At the vdW-DF2 level, sodium chloride shows a G_iso of 16.0 GPa, a polycrystalline elastic modulus E of 40.1 GPa, an isotropic Poisson's ratio of 0.251, an elastic constant C11 of 55.3 GPa, an elastic constant C12 of 12.5 GPa and an elastic constant C13 of 12.5 GPa. Experimentally, it has a shear modulus of 14.9 GPa, a Young's modulus of 40 GPa (rock salt), a Poisson's ratio of 0.253 (295 K, Voigt-Reuss-Hill average of measured elastic constants), a C11 of 48.6 GPa (NaCl type, single crystal) and a C12 of 12.4 GPa (single crystal, 298 K, adiabatic).
At the revPBE level, potassium (space group Im-3m) shows a G_iso of 1.13 GPa, a polycrystalline elastic modulus E of 3.03 GPa, an isotropic Poisson's ratio of 0.339, an elastic constant C11 of 3.6 GPa, an elastic constant C12 of 2.9 GPa and an elastic constant C13 of 2.9 GPa. When K (Im-3m) is measured, the shear modulus is 1.3 GPa (bcc), the Young's modulus is 3.4 GPa, the Poisson's ratio is 0.35 (bcc, 298 K, annealed), the C11 is 4.16 GPa (6 K) and the C12 is 3.153 GPa (single crystal).
According to r²SCAN+rVV10, CsTi3Bi5 (space group P6/mmm) has a G_iso of 17.6 GPa, a polycrystalline elastic modulus E of 44.5 GPa, an isotropic Poisson's ratio of 0.267, an elastic constant C11 of 89.5 GPa, an elastic constant C12 of 38.8 GPa and an elastic constant C13 of 15.4 GPa.
According to RPBE, rock-salt potassium bromide (space group Fm-3m) has a G_iso of 6.38 GPa, a polycrystalline elastic modulus E of 15.9 GPa, an isotropic Poisson's ratio of 0.250, an elastic constant C11 of 21.9 GPa, an elastic constant C12 of 5.0 GPa and an elastic constant C13 of 5.0 GPa. In the lab, it shows a shear modulus of 7.94 GPa (rock salt, 293 K, Hill average of single-crystal constants, resonance), a Young's modulus of 26.9 GPa (cubic, single crystal), a Poisson's ratio of 0.276 (298 K, adiabatic, Hill average of single-crystal elastic constants, ultrasonic), a C11 of 34.68 GPa (NaCl type, single crystal, 298 K, adiabatic) and a C12 of 5.8 GPa (adiabatic).